Computed values

According to HSE06@PBE, hexagonal LaCl3 (P63/m) (-1.6% biaxial strain in the (0001) plane) has a computed band gap of 6.79 eV. Experiment gives unstrained LaCl3 (P63/m) a band gap of 7.0 eV.